Within r²SCAN, Tm₃As₂S in #71 is found to have a V/N of 22.2 Å³ per atom. Within r2SCAN+rVV10, the Rh₃Te₂(1 3 0) surface in #63 is found to have a γ_surf of 0.94 J m⁻². Within r²SCAN, the (20-21) surface of YAgO2 in P63/mmc (remark: may be polar) is found to have a γ_surf of 1.04 J m⁻². Within r2SCAN+rVV10, Fe₅B₆ in #65 is found to have a theoretical band gap of 0.00 eV. the Al₂Zn₃S₆(01-12) surface in #146 was studied in r2SCAN+rVV10, where its γ_surf equals 0.87 J m⁻². Within G0W0 with spin-orbit coupling, Sr6Nb2O11 in P1 is found to have a theoretical band gap of 5.68 eV. TeSe₂O₆ in #14 was studied in r2SCAN+rVV10, where its net magnetic moment μ equals 0.00 μ_B/atom. the Cr₂ThSi₂C(1 0 0) surface in #123 was studied in r²SCAN, where its γ_surf equals 1.83 J m⁻². Ir₁₃Fe₄Nd₂ in #160 was studied in r²SCAN, where its enthalpy of formation equals -0.26 eV atom⁻¹. MgB₄ in #62 was studied in r2SCAN+rVV10, with faces that a learned potential relaxed and DFT didn't, where its nanoparticle formation energy ΔEf at a size of 5 nm, using slab models relaxed only with a machine-learned interatomic potential equals -0.018 eV atom⁻¹. A neutral Cu vacancy in La2CuTe4 in P21 was studied in r2SCAN+rVV10, where its change in total supercell magnetisation on introducing a vacancy equals 0.00 Bohr magnetons. CdBe2Se3 in Fdd2 was studied in HSE06 with spin-orbit coupling where it matters, at 300 K, where its valence-band DOS effective mass md* from HSE06 equals 0.66 mₑ. Within r2SCAN+rVV10, CdCu₂SiSe₄ in #121 is found to have a theoretical minimum vertical gap between the valence and conduction bands of 0.77 eV. the ZnNb₄Si(3 3 2) surface in #124 was studied in r²SCAN, where its workfunction equals 4.19 eV. orthorhombic GeS was studied in r2SCAN+D4, where its interlayer slip barrier per unit area equals 7.50 meV Å⁻² and its interlayer sliding barrier (at the harder gap if there are two) equals 7.50 meV Å⁻². Interstitial H in In₂CuAsS₂ in #119 was studied in a hydrogen-like model (on r2SCAN's band mass) (remark: a hydrogen-like estimate), where its donor ionisation energy EC − ED calculated with HSE06 equals 0.01 eV and its depth of the deepest CTL from the closest band edge (HSE06 hybrid functional) equals 0.01 eV. La₂C₃N₆ in #167 was studied in r²SCAN, where its weighted surface energy γ̄ (Wulff shape) equals 0.43 J m⁻², its relative area of the most exposed facet family in the Wulff construction equals 98 %, its flatness of the equilibrium crystal shape equals 1, its elongation of the equilibrium crystal shape equals 1.78 and its 5 nm particle formation energy equals -0.793 eV atom⁻¹. Within derived from a search for surface states (r2SCAN), Sc₃YO₆ in #206 is found to have a surface-to-bulk band gap ratio (semilocal DFT) of 91 %. Within r²SCAN, Ca₅Si₂N₆ in #15 is found to have a bulk elastic modulus of 105 GPa. Within r²SCAN, MgPuSb₂ in #129 is found to have a ρ of 7.95 g/cm3, an energy above the convex hull of competing phases of 40 meV atom⁻¹, an E_coh per atom of 3.21 eV atom⁻¹ and a DOS at the Fermi level of 1.09 per eV per atom. Within r²SCAN, CeB₁₂ in #225 is found to have a bulk elastic modulus of 226 GPa. gamma-Ti₃O₅ was studied in HSE06, where its theoretical band gap equals 0.67 eV. As measured, Ti3O5 (C2/m) has a band gap of 0.3 eV (single crystal, 295 K, onset of optical conductivity from polarized reflectivity). Within r²SCAN, Sc₆SiSe₅ in #12 is found to have a specific surface energy of the easiest face in its most favourable termination of 0.63 J m⁻². Within r²SCAN, W15InB16 in C2 is found to have an enthalpy of formation of -0.24 eV atom⁻¹. Ba24Sr11ScO36 in Pmm2 was studied in r2SCAN0, where its theoretical band gap equals 0.00 eV. Interstitial Cl in AlNb₃C in #63 was studied in r²SCAN, where its change in total magnetic moment of the cell on adding one Cl atom equals 0.00 Bohr magnetons. Ag₃CuIr₄S₈O₃₂ in #12 (gap: HSE06, wavelength: 589, thickness: 500) was studied in r2SCAN with spin-orbit coupling, by independent particles and with the shift to HSE06's gap, at long wavelengths, where its index of refraction n(λ → ∞) at the independent-particle level with spin-orbit effects equals 1.87 and its static birefringence Δn (IPA, with SOC) equals 0.087. Within r²SCAN, HfS₂ in #164 is found to have a net magnetic moment μ of 0.00 μ_B/atom. Within r²SCAN, V₁₅Nb₁₆SnO₈₀ in #8 is found to have a V/N of 16.6 Å³ per atom. Rh₃₆Ni₂₃CoLa₁₂ in #187 was studied in r²SCAN, where its V/N equals 16.0 Å³ per atom. Within r²SCAN, Ca3LaMn2O8 in Amm2 (remark: the magnetic order is undecided) is found to have a net magnetic moment μ of 0.50 μ_B/atom. Within r²SCAN, Ni₅CaSb₃ in #63 is found to have an elongation of the equilibrium crystal shape of 1.12, a flatness of the equilibrium crystal shape of 1.02, a relative area of the most exposed facet family in the Wulff construction of 29 %, a weighted surface energy γ̄ (Wulff shape) of 1.027 J m⁻², a 5 nm particle formation energy of -0.194 eV atom⁻¹ and a Wadell sphericity of the Wulff polyhedron of 0.95.